DFT (LDA) gives Sr2InGa3O8 (R-3m) (remark: doubtful: it includes the strain energy of another functional's geometry) an E_form of -2.32 eV per atom.
optB88-vdW gives PdY2Ge (P21/m) (remark: doubtful: it includes the strain energy of another functional's geometry) an E_form of -0.94 eV per atom.
r2SCAN-L predicts that InAg2BaSe4 (I-42m) (remark: doubtful: it includes the strain energy of another functional's geometry) has an E_form of -0.86 eV per atom.
BEEF-vdW gives Bi2NiF8 (C2/m) (remark: not the ground state; doubtful: it includes the strain energy of another functional's geometry) an E_form of -2.23 eV per atom.
DFT-r2SCAN gives Ni2PtFe4Mn (Cm) (remark: doubtful: it includes the strain energy of another functional's geometry) an E_form of -0.09 eV per atom.
DFT (LDA) predicts that GaInP2 (Cm) (remark: doubtful: it includes the strain energy of another functional's geometry) has an E_form of -0.28 eV per atom.
r2SCAN+D3(BJ)+SOC predicts that PdRhBaSb2 (P4/nmm) (remark: doubtful: it includes the strain energy of another functional's geometry) has an E_form of -0.85 eV per atom.
DFT-PBEsol gives AlRbO2 (I-42d) an E_form of -2.57 eV per atom.
DFT-PBEsol gives Cs6TeSO8F2 (F-43m) an E_form of -1.88 eV per atom.
DFT-HSE06 predicts that SnHgPb2Te2Se2 (P2/m) (remark: doubtful: it includes the strain energy of another functional's geometry) has an E_form of -0.35 eV per atom.
r2SCAN+D3(BJ) predicts that SnGaPdSc3 (I4/mmm) has an E_form of -0.73 eV per atom.
DFT (LDA) predicts that CuRuNb (I4mm) (remark: doubtful: it includes the strain energy of another functional's geometry) has an E_form of -0.03 eV per atom.
rev-vdW-DF2 gives La2Sb (P4/nmm) (remark: doubtful: it includes the strain energy of another functional's geometry) an E_form of -0.88 eV per atom. In experiments on La2Sb (I4/mmm), the formation enthalpy is -293.8 kJ/mol, or -1.015 eV/atom (300 K, direct-reaction isoperibol calorimetry).
PET-OMAD-S (machine-learned potential) gives Al5AuPtSr (Imm2) an E_form of -0.63 eV per atom.
r2SCAN+SOC predicts that ScTiIr (Pnma) (remark: doubtful: it includes the strain energy of another functional's geometry) has an E_form of -0.87 eV per atom.
MACE-MPA-0 (machine-learned potential) predicts that In3P2O8 (I-43d) has an E_form of -2.02 eV per atom.
DFT-r2SCAN gives Tl4SSe (C2/m) an E_form of -0.43 eV per atom.
rVV10 predicts that AlNi4 (I4/m) (remark: doubtful: it includes the strain energy of another functional's geometry) has an E_form of -0.30 eV per atom.
MACE-MPA-0 (machine-learned potential) predicts that RuLi2Br6 (P-31m) (remark: doubtful: it includes the strain energy of another functional's geometry) has an E_form of -0.98 eV per atom.
WC predicts that Al4CdSbAsP2Se (Pm) (remark: doubtful: it includes the strain energy of another functional's geometry) has an E_form of -0.44 eV per atom.
optPBE-vdW gives AlGaPbBr6 (R3) an E_form of -1.19 eV per atom.
r2SCAN+D3(BJ) predicts that Zr3S2Te4 (P3m1) has an E_form of -1.32 eV per atom.
rSCAN gives PdNiLa4N4 (Cmmm) (remark: doubtful: it includes the strain energy of another functional's geometry) an E_form of -1.34 eV per atom.
DFT-PBEsol gives La4Y3ScO12 (P-1) an E_form of -3.59 eV per atom.